First-principles data

r2SCAN+SOC run on BaZrS3 (barium zirconium sulfide) [C2/m] finished: volume = 26.2 Å³/atom
r2SCAN+D3(BJ) run on Hf2TiO6 [P-3m1] finished: volume = 13.2 Å³/atom
hybrid DFT (HSE06) run on delafossite copper gallium oxide [R-3m] finished: volume = 11.0 Å³/atom; vs measured: volume = 11.32 Å³/atom (diffraction)
PET-OMAD-S (machine-learned potential) run on Au4BiPb4Sb3 [P-43m] finished: volume = 27.1 Å³/atom
PET-OMat-S (machine-learned potential) run on Ba2SbAs3Bi2 [P1] finished: volume = 34.3 Å³/atom
DFT (r2SCAN) run on LaNbO6SrZn [P1] (remark: doubtful) finished: volume = 12.8 Å³/atom
DFT (PBEsol) run on W8Al3B [P422] finished: volume = 14.4 Å³/atom
hybrid DFT (HSE06) run on MgO4Ti2 [Cmcm] finished: volume = 9.7 Å³/atom
MACE-MPA-0 (machine-learned potential) run on NaO9Rb2Ta3 [P-3m1] finished: volume = 13.2 Å³/atom
DFT (r2SCAN) run on NaS2Tl [P-6m2] finished: volume = 26.4 Å³/atom
DFT (PBEsol) run on B1 tantalum carbide, -1.5% strain applied along the [111] axis finished: volume = 10.9 Å³/atom; vs measured: unstrained TaC (Fm-3m): volume = 11.04 Å³/atom (diffraction)
PET-OMat-S (machine-learned potential) run on In3O7P [R3m] finished: volume = 14.5 Å³/atom